Simulation summary

compound; symmetry; functional; remark; result; measured
Na2FeIrO6; R3; r2SCAN+U; the magnetic order is undecided; "maximum local magnetic moment 3.78 μ_B; Js 0.29 T"; -
Y2MnBBi; No. 65; r2SCAN+rVV10; the magnetic order is undecided; "maximum local magnetic moment 3.75 μ_B; Js 0.00 T; abs((N_↑ − N_↓)/(N_↑ + N_↓)) at EF 1 %; energy advantage of parallel spin alignment over the best alternative arrangement -134 meV per magnetic atom"; -
troilite iron monosulfide; -; DFT-r2SCAN; the magnetic order is undecided; "maximum local magnetic moment 3.19 μ_B; Js 0.00 T; energy advantage of parallel spin alignment over the best alternative arrangement -273 meV per magnetic atom"; ordered moment = 3.21 μB (for Fe)
Nb2Mn3Zn; No. 194; DFT-r2SCAN; -; "maximum local magnetic moment 3.10 μ_B; Js 0.00 T; abs((N_↑ − N_↓)/(N_↑ + N_↓)) at EF 0.00 %; energy advantage of parallel spin alignment over the best alternative arrangement -240 meV per magnetic atom"; -
Ni2Cu; No. 71; DFT-r2SCAN; -; "maximum local magnetic moment 0.67 μ_B; Js 0.45 T; abs((N_↑ − N_↓)/(N_↑ + N_↓)) at EF 74 %; energy advantage of parallel spin alignment over the best alternative arrangement 24 meV per magnetic atom"; -
Co2Ti3N3; I4/mmm; DFT-r2SCAN; -; "maximum local magnetic moment 1.78 μ_B; Js 0.49 T; abs((N_↑ − N_↓)/(N_↑ + N_↓)) at EF 15 %; energy advantage of parallel spin alignment over the best alternative arrangement 7.7 meV per magnetic atom"; -
dicobalt boride (Co2B); No. 140; DFT-r2SCAN; -; "maximum local magnetic moment 1.43 μ_B; abs((N_↑ − N_↓)/(N_↑ + N_↓)) at EF 46 %; energy advantage of parallel spin alignment over the best alternative arrangement 46 meV per magnetic atom"; ordered moment = 0.81 μB (single crystal, for Co, magnetometry)
ZrCo2Ag; P3; DFT-r2SCAN; the magnetic order is undecided; "maximum local magnetic moment 1.67 μ_B; Js 0.19 T; abs((N_↑ − N_↓)/(N_↑ + N_↓)) at EF 9 %; energy advantage of parallel spin alignment over the best alternative arrangement -6 meV per magnetic atom"; -
Y2MnCo8Cu; No. 187; DFT-r2SCAN; -; "maximum local magnetic moment 3.22 μ_B; Js 1.08 T; abs((N_↑ − N_↓)/(N_↑ + N_↓)) at EF 63 %; energy advantage of parallel spin alignment over the best alternative arrangement 116 meV per magnetic atom"; -
Mn2Al2O7; No. 2; DFT-r2SCAN; -; "maximum local magnetic moment 2.45 μ_B; Js 0.00 T; energy advantage of parallel spin alignment over the best alternative arrangement -28 meV per magnetic atom"; -
ZnCr2ZrSe6; No. 8; r2SCAN+rVV10; -; "maximum local magnetic moment 2.88 μ_B; Js 0.00 T; energy advantage of parallel spin alignment over the best alternative arrangement -2 meV per magnetic atom"; -
V3O4; No. 227; DFT-r2SCAN; the magnetic order is undecided; "maximum local magnetic moment 1.74 μ_B; Js 0.00 T"; -